Relaxed structures from a DFT study of interstitial Na in BaTiO3 (R3m)

They can include metastable forms and reference structures, such as a clean host or a free molecule. Learned potentials proposed many of the starting structures, and made any amorphous part.

A periodic cell (Ba12NaO36Ti12, charge +1), relaxed in r2SCAN with forces of up to 0.49 eV/Å left:
61
Lattice="-5.6797 6.5584 -4.6628 2.8399 8.198 4.6628 5.6797 6.5584 -4.6628" pbc="T T T"
O 0.036 14.729 -6.953
O -2.796 9.845 -6.879
O 2.79 9.837 -6.898
O -1.386 12.321 -6.929
O 1.403 12.31 -6.941
Ti 0.017 13.046 -5.919
Ba 0.349 16.217 -4.882
Ba -2.83 11.47 -4.681
Ba 0.014 6.55 -4.639
O -2.826 6.57 -4.581
O 2.861 6.579 -4.572
O -1.38 9.038 -4.569
O 1.395 9.043 -4.573
O 0.016 11.488 -4.616
Ba 2.832 11.496 -4.64
O 1.52 13.928 -4.591
O -1.419 13.978 -4.595
O 4.299 13.968 -4.558
O 2.925 16.378 -4.592
O 4.276 9.062 -4.549
Ti 0.024 9.832 -3.577
Ti 5.718 9.826 -3.557
Ti 2.938 14.724 -3.549
Ba 0.04 13.147 -2.351
Ba -2.781 8.188 -2.349
Ba 2.868 8.214 -2.317
O -4.165 10.683 -2.283
O -1.394 10.715 -2.269
O 1.469 10.709 -2.27
O -2.814 13.124 -2.269
O 2.866 13.117 -2.259
Ba 5.717 13.095 -2.309
O 1.416 15.608 -2.255
Ba 2.844 18.026 -2.347
O -1.409 5.82 -2.221
O 1.39 5.785 -2.229
O 0.024 8.231 -2.239
O 4.271 10.683 -2.198
O -1.374 15.567 -2.219
O 4.284 15.576 -2.236
Ba -0.284 3.471 -2.092
Ti -2.744 11.51 -1.266
Ti 2.857 11.482 -1.259
Ti 0.043 6.617 -1.222
Ti 0.051 16.386 -1.226
Ti 5.665 16.371 -1.225
Ba 0.015 0.03 -0.014
Ba 0.039 9.867 0.011
O 1.393 2.497 0.073
O 0 4.925 0.112
O 1.455 7.392 0.095
O 2.785 9.806 0.052
O -1.397 12.339 0.051
O 1.391 12.341 0.109
O 7.078 12.324 0.073
O 4.289 12.403 0.069
Ti 2.862 8.166 1.077
Ti -0.02 13.146 1.069
Ti 5.727 13.15 1.08
Na 4.283 10.661 1.177
O 1.387 9.071 2.434

A periodic cell (Ba12NaO36Ti12, charge +1), relaxed in r2SCAN:
61
Lattice="-5.6797 6.5584 -4.6628 2.8399 8.198 4.6628 5.6797 6.5584 -4.6628" pbc="T T T"
Ba -0.043 9.877 -6.998
O 1.452 12.324 -6.988
O -2.777 9.833 -6.914
O 2.803 9.868 -6.876
O -1.37 12.351 -6.941
O 0.008 14.781 -6.917
O 1.425 17.269 -6.915
Ti -2.903 8.237 -5.812
Ti 2.693 8.261 -5.813
Ti -0.127 13.205 -5.828
Ba 2.796 11.51 -4.655
O -2.822 6.557 -4.596
Ba -0.04 6.574 -4.63
O 2.859 6.584 -4.605
Ba 5.638 6.63 -4.649
O -4.176 9.021 -4.61
O -1.363 9.025 -4.623
O 1.44 9.017 -4.623
O 4.319 9.081 -4.576
O 0.013 11.462 -4.63
O -1.395 13.931 -4.633
O 1.422 13.95 -4.592
O 2.777 16.376 -4.611
O 1.448 18.897 -4.644
Ti -0.105 9.907 -3.568
Ti -2.984 5.012 -3.496
Ti 2.769 5.02 -3.526
Ti 2.67 14.794 -3.49
Ti 5.55 9.912 -3.432
O -1.431 10.66 -2.372
O -1.362 5.726 -2.271
O 1.493 5.774 -2.29
Ba -2.921 8.23 -2.331
O -0.007 8.162 -2.295
Ba 2.779 8.244 -2.297
O 1.438 10.689 -2.273
O 4.28 10.684 -2.291
O -2.832 13.121 -2.277
Ba -0.063 13.138 -2.3
O 2.863 13.117 -2.302
Ba 5.625 13.183 -2.325
O 1.449 15.553 -2.294
O 4.297 15.624 -2.279
O -1.365 15.622 -2.247
Ba 0.288 3.469 -2.033
Ti -0.121 6.603 -1.179
Ti -2.994 11.575 -1.183
Ti 2.727 11.56 -1.214
Ba -0.36 9.707 -0.244
Ba 2.824 4.973 0.042
O -1.422 7.353 -0.006
O 2.884 9.819 0.045
O 1.466 12.357 -0.046
O 0.036 4.946 0.098
O 1.441 7.437 0.071
Ba 5.619 9.894 0.051
O -1.383 12.309 0.059
O 4.311 12.356 0.091
Ti 2.732 8.243 1.158
Na 1.376 10.71 1.183
O 1.468 9.004 2.381

A periodic cell (Ba26NaO78Ti26, charge +1), relaxed in r2SCAN:
131
Lattice="-2.8399 11.4772 -4.6628 -8.5196 -1.6396 -9.3255 -5.6797 6.5584 9.3255" pbc="T T T"
Ba -11.358 9.831 -13.969
O -9.913 4.096 -11.552
O -9.969 9.018 -11.555
Ti -11.36 9.825 -10.565
Ba -8.522 8.191 -9.325
O -8.512 3.249 -9.216
O -9.958 5.748 -9.223
O -11.365 8.162 -9.227
O -12.799 10.659 -9.225
O -9.913 10.664 -9.221
O -7.124 10.665 -9.214
O -14.188 13.082 -9.226
Ti -8.53 1.627 -8.228
Ti -11.351 6.552 -8.233
Ti -8.515 11.456 -8.229
Ba -8.503 4.916 -6.977
Ba -11.36 9.832 -6.99
Ba -5.667 9.824 -6.977
O -8.524 -0.037 -6.884
O -9.951 2.469 -6.888
O -7.065 2.451 -6.883
O -5.65 4.847 -6.934
O -11.34 4.894 -6.882
O -12.791 7.383 -6.888
O -9.911 7.402 -6.903
O -7.104 7.385 -6.872
O -8.527 9.809 -6.9
O -12.745 12.307 -6.899
O -9.957 12.31 -6.89
Ti -5.669 3.202 -5.895
Ti -11.352 3.276 -5.905
Ti -8.52 8.194 -5.922
Ti -11.347 13.107 -5.908
Ba -5.349 6.368 -4.895
Ba -8.514 1.621 -4.654
Ba -14.189 11.475 -4.66
O -5.679 1.615 -4.56
O -7.103 4.12 -4.561
O -4.181 4.077 -4.556
O -8.578 6.495 -4.59
Ba -11.343 6.559 -4.637
O -12.757 9.033 -4.567
O -4.288 9.018 -4.562
O -7.075 9.102 -4.586
O -11.365 11.46 -4.57
Ba -8.517 11.468 -4.644
O -15.597 13.942 -4.57
O -12.806 13.953 -4.564
O -9.912 13.958 -4.565
O -9.907 4.086 -4.549
O -9.97 9.038 -4.521
O -5.661 11.468 -4.549
Ti -8.518 4.867 -3.57
Ti -11.387 9.854 -3.58
Ti -5.646 9.861 -3.569
Ti -14.191 14.744 -3.568
Ti -2.76 4.868 -3.543
Na -7.093 7.371 -3.463
Ba -11.338 3.278 -2.325
Ba -5.664 3.278 -2.321
Ba -14.181 8.183 -2.304
Ba -2.842 8.183 -2.327
Ba -11.36 13.121 -2.336
Ba -5.673 13.123 -2.316
O -4.23 0.827 -2.221
O -8.518 3.256 -2.238
O -2.821 3.255 -2.226
O -12.768 5.735 -2.218
O -7.067 5.719 -2.185
O -4.276 5.748 -2.226
O -9.98 5.771 -2.204
O -11.415 8.176 -2.193
O -5.652 8.18 -2.183
O -12.812 10.678 -2.235
O -9.949 10.72 -2.2
O -7.153 10.68 -2.208
O -4.246 10.668 -2.235
O -14.205 13.088 -2.236
O -8.515 13.117 -2.231
O -12.758 15.587 -2.231
Ba -8.832 8.379 -2.034
Ti -2.832 1.625 -1.234
Ti -11.399 6.516 -1.21
Ti -5.634 6.526 -1.2
Ti -14.196 11.476 -1.239
Ti -8.51 11.534 -1.223
Ba -8.515 4.925 0.009
Ba -2.824 4.911 0.021
Ba -5.689 9.825 0.01
Ba -8.507 14.771 0.009
O -4.28 2.475 0.103
O -1.397 2.47 0.109
O -11.37 4.888 0.105
O -5.665 4.904 0.112
O -12.815 7.371 0.12
O -7.142 7.397 0.134
O -4.235 7.374 0.114
Ba -11.396 9.851 0.051
O -12.753 12.315 0.091
O -9.954 12.33 0.09
O -7.081 12.318 0.101
O -11.363 14.734 0.094
O -9.934 7.393 0.153
O -8.54 9.815 0.154
Ti -5.672 3.274 1.088
Ti -11.347 13.114 1.059
Ti -5.661 13.117 1.086
Ti -8.506 8.173 1.166
Ba -11.363 6.531 2.347
Ba -8.471 11.447 2.318
O -7.122 4.114 2.435
O -4.225 4.117 2.435
Ba -5.668 6.552 2.354
O -5.676 11.441 2.434
O -9.859 13.953 2.392
O -7.087 13.956 2.426
O -8.496 16.37 2.436
O -8.517 6.531 2.455
O -9.952 8.996 2.466
O -7.074 9.021 2.457
Ti -8.512 4.902 3.427
Ti -5.655 9.826 3.426
Ti -8.449 14.775 3.409
Ba -8.504 8.175 4.696
O -7.067 5.742 4.773
O -4.269 5.749 4.77
O -5.665 8.165 4.772
O -7.082 10.647 4.78
O -8.46 13.062 4.759
Ti -5.667 6.554 5.751
O -7.12 7.384 7.106

A periodic cell (Ba12NaO36Ti12, charge +1), relaxed in r2SCAN:
61
Lattice="-5.6797 6.5584 -4.6628 2.8399 8.198 4.6628 5.6797 6.5584 -4.6628" pbc="T T T"
Ba 0.014 13.129 -9.273
O 2.82 9.916 -6.967
Ba 0.028 9.849 -6.94
O 1.381 12.316 -6.929
O -0.024 14.717 -6.884
Ti 0.092 13.148 -5.839
Ti -2.76 8.163 -5.656
Ti 2.936 8.217 -5.699
O 2.82 6.642 -4.672
O -2.868 6.609 -4.604
Ba 0.047 6.58 -4.636
O -1.468 9.021 -4.613
O 4.229 9.038 -4.629
O 1.397 9.063 -4.601
O -0.028 11.443 -4.587
Ba -2.815 11.512 -4.598
Ba 2.88 11.528 -4.612
O 1.376 13.885 -4.601
O 4.191 14.003 -4.624
O 2.753 16.394 -4.593
O 1.422 18.931 -4.515
Ba -0.005 16.077 -4.349
Ti 0.108 9.912 -3.493
Ti 5.773 9.92 -3.521
Ti 2.903 14.86 -3.496
Ti -2.734 4.894 -3.389
Ti 2.941 4.885 -3.352
Ba 5.676 13.503 -2.558
O -4.265 10.604 -2.357
Ba 0.037 3.293 -2.294
O 2.811 3.329 -2.298
O -1.446 5.752 -2.305
O 1.386 5.784 -2.282
O 4.209 5.754 -2.265
Ba -2.825 8.237 -2.27
O -0.023 8.191 -2.289
Ba 2.89 8.242 -2.27
O 1.376 10.656 -2.291
O 4.202 10.674 -2.279
Ba 0.029 13.118 -2.26
O 2.834 13.106 -2.258
O 4.188 15.626 -2.338
O -1.454 10.69 -2.241
O 1.38 15.582 -2.22
Ti 0.094 6.643 -1.228
Ti 2.901 11.57 -1.156
Na 5.73 11.514 -1.116
Ti -2.711 11.558 -1.147
O 1.379 2.471 0.046
O 1.374 7.404 -0.015
Ba 0.038 9.91 0.017
O -1.455 12.301 0.02
O 4.185 12.31 0.046
O -0.015 4.916 0.069
O 4.195 7.364 0.115
O 2.839 9.81 0.084
O 1.38 12.332 0.058
Ti 2.904 8.267 1.194
O 2.75 6.54 2.414
O 4.191 8.985 2.398
O 1.38 9.109 2.378

A periodic cell (Ba12NaO36Ti12, charge +1), relaxed in HSE06:
61
Lattice="-5.6797 6.5584 -4.6628 2.8399 8.198 4.6628 5.6797 6.5584 -4.6628" pbc="T T T"
O -2.791 9.822 -6.856
O 2.79 9.817 -6.874
O -1.378 12.32 -6.915
O 1.389 12.305 -6.925
O 0.038 14.703 -6.925
Ti 0.014 13.039 -5.97
Ba 0.381 16.202 -4.91
Ba 0.012 6.551 -4.658
Ba 2.828 11.499 -4.657
O -2.832 6.553 -4.561
O 1.385 9.049 -4.551
O 0.014 11.47 -4.604
O 1.541 13.941 -4.569
O 2.922 16.35 -4.565
O 2.866 6.575 -4.549
O -1.371 9.046 -4.547
O 4.295 9.073 -4.531
O 4.301 13.97 -4.533
Ti 0.021 9.84 -3.625
Ti 5.715 9.828 -3.59
Ti 2.95 14.72 -3.587
Ba -2.776 8.186 -2.371
Ba 0.048 13.15 -2.383
Ba 2.847 18.015 -2.372
Ba 2.873 8.229 -2.341
O -4.151 10.688 -2.255
O 1.483 10.719 -2.252
O -2.809 13.112 -2.255
Ba 5.719 13.093 -2.329
O -1.398 5.829 -2.193
O 1.377 5.797 -2.204
O 0.023 8.219 -2.216
O -1.4 10.725 -2.249
O 4.265 10.687 -2.167
O 2.871 13.099 -2.241
O -1.355 15.58 -2.201
O 1.407 15.609 -2.225
O 4.289 15.576 -2.214
Ba -0.33 3.498 -2.083
Ti 0.04 6.627 -1.263
Ti -2.742 11.518 -1.312
Ti 2.856 11.485 -1.302
Ti 0.055 16.38 -1.261
Ti 5.655 16.365 -1.266
Ba 2.842 4.909 -0.036
Ba 0.043 9.872 -0.006
O 1.381 2.503 0.103
O 0.004 4.895 0.135
O 1.463 7.39 0.11
O 4.245 7.424 0.082
O 2.773 9.786 0.075
O -1.392 12.343 0.062
O 1.375 12.349 0.137
O 7.069 12.339 0.09
O 4.297 12.43 0.089
Ti 2.856 8.16 1.029
Ti -0.032 13.144 1.026
Ti 5.73 13.16 1.033
Na 4.287 10.669 1.164
O 1.371 9.08 2.458
Ba 2.854 8.242 4.62

A periodic cell (Ba12NaO36Ti12, net moment 1 μB), relaxed in HSE06 with forces of up to 0.14 eV/Å left:
61
Lattice="-5.6797 6.5584 -4.6628 2.8399 8.198 4.6628 5.6797 6.5584 -4.6628" pbc="T T T"
O 2.781 9.816 -6.852
O 1.395 12.304 -6.923
O -1.356 12.353 -6.941
O 0.065 14.718 -6.932
Ti 0.02 13.047 -5.963
Ba 0.372 16.209 -4.91
O -2.85 6.512 -4.553
Ba 0.03 6.536 -4.635
O 2.851 6.602 -4.565
O 0.02 11.493 -4.606
Ba 2.825 11.508 -4.645
O 1.53 13.943 -4.578
O 2.913 16.345 -4.572
O -1.349 9.076 -4.544
O 1.384 9.061 -4.539
O 4.31 9.076 -4.528
O 4.285 13.965 -4.524
Ti 5.733 9.826 -3.582
Ti 0.025 9.856 -3.606
Ti 2.927 14.734 -3.568
Ba -2.762 8.179 -2.35
Ba 0.049 13.162 -2.365
Ba 2.847 18.009 -2.364
O 2.901 3.435 -2.304
Ba 2.877 8.218 -2.338
O -4.153 10.655 -2.265
O -2.825 13.07 -2.28
Ba 5.729 13.101 -2.328
O 1.411 15.601 -2.269
O -1.413 5.824 -2.185
O 1.357 5.819 -2.214
O 0.017 8.234 -2.213
O -1.39 10.717 -2.246
O 1.486 10.725 -2.242
O 4.268 10.687 -2.188
O 2.864 13.098 -2.234
O 4.268 15.574 -2.209
Ba -0.356 3.514 -2.074
Ti -2.733 11.517 -1.303
Ti 2.876 11.479 -1.285
Ti 0.077 6.665 -1.223
Ti 5.649 16.319 -1.225
Ti 0.076 16.376 -1.176
Ba 2.842 4.932 -0.046
O 4.248 7.406 0.042
Ba 0.055 9.868 0.022
O 1.395 2.498 0.056
O 0.008 4.881 0.138
O 1.43 7.385 0.091
O 2.798 9.797 0.052
O -1.411 12.322 0.059
O 1.375 12.342 0.149
O 7.086 12.344 0.052
O 4.298 12.4 0.064
Ti 2.938 8.197 1.071
Ti -0.03 13.136 1.056
Ti 5.744 13.073 1.077
Na 4.293 10.663 1.222
O 4.183 8.919 2.348
O 1.343 9.077 2.449
Ba 2.844 8.235 4.609

A periodic cell (Ba12NaO36Ti12, charge +1), relaxed in DD-RSH-CAM with forces of up to 0.12 eV/Å left:
61
Lattice="-5.6797 6.5584 -4.6628 2.8399 8.198 4.6628 5.6797 6.5584 -4.6628" pbc="T T T"
O -2.795 9.812 -6.856
O 2.789 9.808 -6.871
O -1.375 12.32 -6.917
O 1.384 12.303 -6.927
O 0.038 14.695 -6.917
Ti 0.012 13.036 -5.977
Ba 0.381 16.202 -4.905
Ba 2.829 11.5 -4.661
O -2.837 6.548 -4.561
O 2.861 6.571 -4.551
O 1.379 9.051 -4.55
O 0.015 11.465 -4.607
O 1.551 13.945 -4.563
O 2.923 16.341 -4.56
O -1.367 9.05 -4.546
O 4.303 9.074 -4.528
O 4.303 13.971 -4.531
Ti 0.019 9.843 -3.629
Ti 5.715 9.828 -3.591
Ti 2.957 14.719 -3.587
Ba -2.775 8.187 -2.372
Ba 0.053 13.151 -2.389
Ba 2.845 18.011 -2.376
Ba 2.872 8.232 -2.346
O -1.403 10.729 -2.25
O -2.807 13.109 -2.258
Ba 5.722 13.092 -2.332
O -1.39 5.833 -2.189
O 1.372 5.805 -2.2
O 0.022 8.218 -2.216
O -4.146 10.69 -2.246
O 1.491 10.721 -2.249
O 4.262 10.688 -2.167
O 2.877 13.093 -2.238
O -1.349 15.586 -2.204
O 1.402 15.61 -2.217
O 4.289 15.575 -2.215
Ba -0.333 3.501 -2.086
Ti 0.039 6.635 -1.264
Ti -2.739 11.523 -1.318
Ti 2.861 11.485 -1.307
Ti 0.054 16.38 -1.262
Ti 5.649 16.362 -1.269
Ba 2.838 4.907 -0.041
Ba 0.046 9.874 -0.009
Ba 2.85 14.747 0.005
O 1.378 2.504 0.111
O 0.008 4.885 0.139
O 1.467 7.396 0.107
O 4.239 7.421 0.082
O 2.782 9.782 0.083
O -1.393 12.345 0.058
O 7.064 12.347 0.092
O 1.365 12.354 0.14
O 4.302 12.425 0.097
Ti 2.857 8.158 1.023
Ti -0.04 13.146 1.02
Ti 5.73 13.163 1.029
Na 4.285 10.671 1.168
O 1.361 9.081 2.462
Ba 2.851 8.247 4.612

A periodic cell (Ba12NaO36Ti12, net moment 1 μB), relaxed in DD-RSH-CAM with forces of up to 0.12 eV/Å left:
61
Lattice="-5.6797 6.5584 -4.6628 2.8399 8.198 4.6628 5.6797 6.5584 -4.6628" pbc="T T T"
O 2.778 9.812 -6.854
O -1.351 12.349 -6.941
O 1.39 12.3 -6.923
O 0.067 14.708 -6.926
Ti 0.018 13.044 -5.97
Ba 0.364 16.214 -4.901
Ba 2.834 11.507 -4.657
Ba 0.017 6.536 -4.635
O 2.844 6.6 -4.572
O 0.025 11.486 -4.602
O 1.536 13.943 -4.57
O 2.916 16.34 -4.566
O -2.857 6.503 -4.545
O -1.341 9.085 -4.532
O 1.384 9.063 -4.532
O 4.324 9.071 -4.521
O 4.28 13.974 -4.517
Ti 5.735 9.825 -3.584
Ti 0.027 9.859 -3.607
Ti 2.92 14.742 -3.56
Ba 0.054 13.159 -2.368
Ba 2.846 18.006 -2.362
O 2.9 3.443 -2.317
Ba -2.763 8.177 -2.35
Ba 2.876 8.216 -2.348
O -4.145 10.658 -2.259
O -2.82 13.065 -2.282
Ba 5.727 13.103 -2.339
O 1.413 15.598 -2.271
O -1.405 5.836 -2.174
O 1.35 5.833 -2.204
O 0.016 8.235 -2.206
O -1.389 10.721 -2.245
O 1.497 10.725 -2.242
O 4.267 10.685 -2.19
O 2.867 13.086 -2.231
O 4.267 15.577 -2.208
Ba -0.354 3.517 -2.085
Ti -2.731 11.519 -1.311
Ti 2.882 11.475 -1.291
Ti 0.072 6.675 -1.219
Ti 5.64 16.324 -1.231
Ti 0.073 16.38 -1.171
Ba 2.842 4.934 -0.055
O 4.245 7.4 0.039
Ba 0.062 9.867 0.02
O 7.083 12.35 0.048
O 1.395 2.495 0.061
O 0.019 4.87 0.149
O 1.437 7.391 0.09
O 2.81 9.79 0.053
O -1.408 12.322 0.062
O 4.302 12.396 0.066
O 1.361 12.343 0.156
Ti 2.944 8.197 1.059
Ti -0.043 13.136 1.051
Ti 5.742 13.073 1.065
Na 4.287 10.667 1.227
O 4.178 8.917 2.336
O 1.33 9.079 2.457
Ba 2.835 8.23 4.601
